Zr2C (space group R-3m), (11-20) surface, 5.0 Å film by MS0 (remark: doubtful: it includes the strain energy of another functional's geometry) => surface formation energy 2.4 J/m^2
BiSrBaF<sub>2</sub> (space group I4mm, no. 107), (100) surface plane, film 6.2 angstroms in thickness by DFT-PBEsol => surface formation energy 0.6 J/m^2
Al<sub>10</sub>CuMo (space group P-1, no. 2), neutral aluminum-site vacancy (next to 9 Al and 3 Cu), periodic cell with 36 atoms by DFT-PBEsol => density of states N(E) averaged over approximately E<sub>F</sub> ± 0.4 eV 0.475 states/eV per atom
IrBa<sub>2</sub>O<sub>4</sub> (space group I4/mmm, no. 139), sulfur-for-oxygen substitution (next to 1 Ir), site fraction 1/20 by TM (remark: doubtful: it includes the strain energy of another functional's geometry) => substitution energy 2.0 eV
Al2Se3 (space group Imm2), (110) surface, 14.5 Å film by BLYP => VBM depth below vacuum 6.0 eV
Cd<sub>4</sub>Pt<sub>2</sub>Sr (space group P4<sub>2</sub>/mnm, no. 136), neutral antisite strontium on the platinum sublattice, periodic cell with 28 atoms by DFT-PBEsol => density of states N(E) averaged over approximately E<sub>F</sub> ± 0.4 eV 0.380 states/eV per atom
AlCo<sub>2</sub>Ta (space group Fm-3m, no. 225) by DFT-HSE06 => net magnetic moment μ 0.5 Bohr magnetons per atom; vs measured: saturation moment per atom 0.375 μB
PtSnS (space group Pca21), neutral Sn-on-Pt antisite, 24-atom cell, from the pure elements by PET-OMat-S (machine-learned potential) => E<sub>f</sub> 2.1 eV
ZrTi3C2 (space group P-3m1), neutral Zr-on-Ti antisite, 36-atom cell, from the pure elements by r²SCAN+D3(BJ)-ATM => E<sub>f</sub> 0.2 eV
CuYSe<sub>2</sub> (space group P3m1, no. 156), (11-20) surface plane, film 6.1 angstroms in thickness by DFT-HSE06 => VBM depth below vacuum 5.2 eV
PtCa<sub>2</sub>O<sub>4</sub> (space group Pbam, no. 55) by MACE-MPA-0+D3(BJ) (machine-learned potential) => lowest zone-centre optic mode frequency (negative when imaginary) 93.76 cm^-1
Ba<sub>4</sub>N<sub>2</sub>HBr (space group R-3m, no. 166), neutral hydrogen-site vacancy, periodic cell with 32 atoms by r²SCAN+D3(BJ)-ATM => total magnetic moment per cell 1 Bohr magnetons, maximum spin magnetic moment on a single atom 0.045 Bohr magnetons
Sc<sub>5</sub>Y<sub>3</sub>C<sub>2</sub>N<sub>2</sub>S<sub>4</sub> (space group Cm, no. 8) by DFT-r2SCAN => V/N 16 Å^3/atom
CoUGe (space group Pnma, no. 62), (010) surface plane, film 4.3 angstroms in thickness by PBEsol+SOC => vacuum work function 4.3 eV
monoclinic CaO$_8$P$_2$Ti (space group C2/m, No. 12), Si$_\text{P}$, site fraction 1/6 by DFT-PBEsol => total magnetic moment per cell 1 Bohr magnetons, maximum spin magnetic moment on a single atom 0.348 Bohr magnetons
Ni<sub>2</sub>TiNa<sub>2</sub>S<sub>4</sub> (space group C2/m, no. 12), (010) surface plane, film 7.0 angstroms in thickness by optB88-vdW => vacuum work function 4.5 eV
W<sub>3</sub>V<sub>2</sub>C<sub>2</sub>N<sub>3</sub> (space group P3m1, no. 156), oxygen-for-nitrogen substitution (next to 6 W), site fraction 1/12 by DFT-PBEsol => density of states N(E) averaged over approximately E<sub>F</sub> ± 0.4 eV 0.311 states/eV per atom
Mo<sub>2</sub>W<sub>3</sub> (space group R-3m, no. 166), (0001) surface plane, film 4.5 angstroms in thickness by MS-PBEl (remark: doubtful: it includes the strain energy of another functional's geometry) => surface formation energy 3.6 J/m^2
V3Co5 (space group Cmmm), neutral Co vacancy (site 1 of 3), 32-atom cell by DFT-PBEsol => density of states N(E) averaged over approximately E<sub>F</sub> ± 0.4 eV 1.142 states/eV per atom, total magnetic moment per cell 0.000 Bohr magnetons, maximum spin magnetic moment on a single atom 0.000 Bohr magnetons
Tl<sub>3</sub>Na<sub>2</sub>Br<sub>5</sub>, thin film exposing the (100) face, ca. 13 Å thick, in the ordered crystal's own setting, outermost Tl sites occupied by Cs by DFT-r2SCAN => EA 1.3 eV
FeNi2B2 (space group C2/m) by DFT-r2SCAN => theoretical VBM–CBM gap 0.0 eV
SnTiZr (space group P4/nmm, no. 129), (101) surface plane, film 10.6 angstroms in thickness by DFT-PBEsol => surface formation energy 2.2 J/m^2
HgCuF<sub>5</sub> (space group P-1, no. 2), neutral antisite mercury on the copper sublattice, 28-atom supercell, elemental reference states by mBEEF (remark: doubtful: it includes the strain energy of another functional's geometry) => E<sub>f</sub> 2.5 eV
half-Heusler PtLuSb (space group F-43m, no. 216), arsenic-for-antimony substitution, site fraction 1/8 by mBEEF => substitution energy 0.4 eV